Calculated properties

Crystal  Space group  System  Method  Remark  Calculated electronic band gap [eV]  measured
lithium tetrathiophosphate  I-42m, No. 121  -  HISS  -  4.5  -
Cr5FeIr2N2  I4/mmm, No. 139  -  r2SCAN  doubtful  0.0  -
CrGa2S4  P-3m1, No. 164  under biaxial strain of -1.5% in the (0001) plane  r²SCAN+rVV10  -  0.0  -
Mg2CdZn3O6  P3m1, No. 156  -  DD-RSH-CAM  -  4.5  -
As4Se3SCl4  Cm  -  rSCAN  -  1.2  -
YIrP2  I-4m2  on the lattice of YNiP2  HSE06  -  0.0  -
NaSr4B3N6  Im-3m, No. 229  -  rVV10  -  1.8  -
CuPN2  I-42d, No. 122  +0.8% [001] uniaxial strain  HSE06  -  3.5  -
InPbI2Br  Cm, No. 8  in the InSnI2Br lattice  HSE06  -  2.1  -
TaV3CN  Imm2, No. 44  -  r2SCAN  -  0.0  -
GaAl2N3  I4/mmm  -2.4% biaxial strain in the (001) plane, other dimensions held  LDA  -  2.8  GaAl2N3 (alloy, P63mc): band gap 4.87 eV (film, optical transmittance and reflectance)
Mg2Sc2MoWO8  C2/m, No. 12  +1.5% [010] uniaxial strain, lateral dimensions fixed  PBEsol  not the ground state  0.0  -